Calculated properties

Crystal  Space group  System  observed  Method  Result
TaIrSi  F-43m  -  -  r²SCAN  density 12.86 g/cm³; energy above competing phases 45 meV/atom; cohesive energy 7.42 eV/atom
Sr(NO$_{3}$)$_{2}$  Pa$\bar{3}$  (110) facet  -  r²SCAN  surface energy 0.31 J/m2
rock-salt SrO  -  -  volume 14.99 Å³/atom (diffraction)  r2SCAN, at 300 K with vibrations  volume at 300 K with vibrations by r2SCAN 17.41 Å³ per atom
MnReO5  P21/c  -  -  r²SCAN  calculated least direct gap 0.76 eV
HfZr$_{2}$Al$_{12}$C$_{12}$  P3m1  -  -  r²SCAN  volume 11.8 Å³/atom
BaLaCuTiO$_{6}$  P4/mmm  -  -  r²SCAN  largest atomic moment 0.58 μB; magnetisation 0.00 T; size of the spin polarisation at Fermi level 0.00 %; lead of parallel spins over the best other order -26 meV per magnetic atom
Pt$_{2}$CuAl  P4/mmm  (111) facet  -  r²SCAN  adsorption energy of whole CO2 in r2SCAN -0.29 eV
CoNiGa$_{2}$Ge  P3m1  (01$\bar{1}$1) facet, no spin  -  GGA-PBEsol  surface energy 1.41 J/m2
monoclinic B3CsO9Zn4  P2/c  -  -  DD-r2SCANH with spin-orbit coupling  calculated band gap 6.82 eV
Mg$_{4}$ON$_{2}$  R3m  -  -  r2SCAN+rVV10  bulk modulus 119 GPa
Ba$_{5}$Ir$_{4}$As$_{4}$Br$_{2}$F$_{4}$  I4/mmm  -  -  r2SCAN+rVV10  volume 21.7 Å³/atom
RaAg2SnS4  P3121  -  -  r²SCAN  volume 26.8 Å³/atom
Ba$_{3}$SrO$_{4}$  R$\bar{3}$m  -  -  r²SCAN  magnetic moment 0.00 μB/atom
EuZr$_{6}$WO$_{16}$  P1  -  -  r²SCAN  density 6.49 g/cm³; energy above competing phases 73 meV/atom; cohesive energy 7.19 eV/atom
Al$_{3}$NbO$_{4}$(PO$_{4}$)$_{2}$  C222$_{1}$  -  -  r²SCAN  depth of the self-trapped electron's level 2.33 eV; electron self-trapping energy 1.13 eV; depth of the level of an electron self-trapped on Nb 2.33 eV
LaRu$_{3}$RhAs$_{12}$  R$\bar{3}$  -  -  r²SCAN  formation energy -0.61 eV/atom
Ra5PS3  P21/m  -  -  r2SCAN+rVV10  density 5.74 g/cm³; cohesive energy 4.13 eV/atom
La$_{2}$B$_{8}$O$_{15}$  P2/c  -  -  r²SCAN  shear modulus 124 GPa; Young's modulus 304 GPa
Fe$_{10}$Pt$_{17}$Al$_{3}$  P$\bar{1}$  -  -  r²SCAN  density 15.36 g/cm³; cohesive energy 5.59 eV/atom; states at Fermi level 0.49 per eV per atom
FeCu  P4/nmm  -  Fe0.5Cu0.5 (alloy, Fm-3m): ordered moment 2.35 μB (for Fe, low-temperature saturation magnetization); FeCu (alloy, Fm-3m): saturation moment per atom 1.162 μB (0 K, saturation magnetization)  r²SCAN  largest atomic moment 2.92 μB; magnetisation 1.42 T; size of the spin polarisation at Fermi level 64 %; lead of parallel spins over the best other order 54.3 meV per magnetic atom
Si$_{2}$O$_{3}$Cl$_{2}$  C2  -  -  r2SCAN+rVV10  bulk modulus 10 GPa
AlTiN$_{2}$  P4/mmm  -  -  r²SCAN  formation energy -1.52 eV/atom
Zn$_{2}$Sn$_{3}$Ta$_{2}$O$_{13}$  P$\bar{1}$  (103) facet  -  r²SCAN  surface energy 1.37 J/m2
K$_{2}$Li$_{2}$TiO$_{4}$  P2$_{1}$/c  -  -  r²SCAN  bulk modulus 43 GPa
BaMg$_{3}$GeBiI  P$\bar{3}$m1  -  -  r2SCAN+rVV10  bulk modulus 27 GPa
Ac$_{2}$OsN$_{3}$  Immm  (101) facet  -  r2SCAN+rVV10  surface energy 1.49 J/m2
Tl$_{3}$VO$_{4}$  I$\bar{4}$2m  -  -  r²SCAN  volume 20.9 Å³/atom
NaBiO$_{3}$  P$\bar{3}$1c  -  NaBiO3 (R-3): band gap 2.6 eV  HSE  calculated least direct gap 2.73 eV; calculated band gap with spin-orbit coupling 2.70 eV
Zn$_{6}$SbIO$_{12}$  R$\bar{3}$  -  -  r2SCAN+rVV10  magnetic moment 0.00 μB/atom
Ru3Ga2Al2  I4/mmm  -  -  r²SCAN  bulk modulus 200 GPa
delta-UO$_{3}$  -  -  band gap 2.17 eV (experimental value quoted from Idriss)  HSE  calculated band gap 3.24 eV
Fe$_{2}$VAl  P$\bar{3}$m1  -  -  HSE  calculated least direct gap 0.97 eV